Computed values

compound & space group & case & theory & remark & result & experiment \\
\hline
Ag3NbSeTe3 & Ima2 & - & r2SCAN & - & E − E(R3m ordering) 2.668 meV/atom & - \\
CdYCu4 & F-43m & - & PET-MAD-S 1.6 (machine-learned potential) & - & atomic volume 15.2 Å3/atom & - \\
CaTl2Se2O8 & R-3m & - & LAK & - & calculated VBM–CBM gap 4.77 eV & - \\
WV2S2Se4 & P3m1 & under +4.5% shear between [11-20] and [1-100] & r2SCAN+D3(BJ) & - & total magnetic moment per atom 0.22 Bohr magnetons per atom & - \\
NiPt5Cu4 & P4/mmm & - & PBEsol & - & mean density of states in a window of roughly ±0.2 eV centred on EF 1.062 states/eV per atom; degree of spin polarisation around EF -21.35 %; Voigt–Reuss–Hill shear modulus 76.41 GPa; Hill Young's modulus EH 206.5 GPa; stiffness matrix element C11 363.4 GPa; stiffness matrix element C12 154.3 GPa & - \\
V4TaC5 & I4/m & - & PET-OMat-S (machine-learned potential) & - & atomic volume 9.5 Å3/atom & - \\
LiAu2F6 & P321 & - & r2SCAN & - & atomic volume 14.3 Å3/atom & - \\
PuSb & Pm-3m & - & TM & - & total magnetic moment per atom 2.85 Bohr magnetons per atom & PuSb (Fm-3m): saturation moment per atom = 0.335 μB (magnetization along the easy [100] axis) \\
TiW2CrN4 & P3m1 & - & PBEsol & - & atomic volume 9.4 Å3/atom & - \\
Zr2N2Te & P-3m1 & +1.5% uniaxial strain along [11-20], other dimensions held & HSE06 & - & mean density of states in a window of roughly ±0.2 eV centred on EF 0.070 states/eV per atom & - \\
Ru2Co2Ni5 & C2/m & - & MACE-MPA-0 (machine-learned potential) & - & formation energy per atom 0.10 eV per atom & - \\
Au8Ag3 & C2/m & -3% (001) biaxial strain & r2SCAN+SOC & - & mean density of states in a window of roughly ±0.4 eV centred on EF 0.262 states/eV per atom & - \\
SnS2 (stannic sulfide) & R-3m & +1% (10-10) biaxial strain & vdW-DF & doubtful & harmonic average of the effective mass of holes over crystal directions 1.211 m_e & - \\
LaPdGaSi & Cmcm & - & MACE-MPA-0 (machine-learned potential) & - & atomic volume 20.9 Å3/atom & - \\
Hf2TaC2N & Imm2 & - & RPA@r2SCAN & - & formation energy per atom -1.20 eV per atom & - \\
ordered AgCd0.5Mg1.5GaS4 & P1 & P = 8 GPa & HSE06 & - & calculated minimum direct band gap 3.473 eV & - \\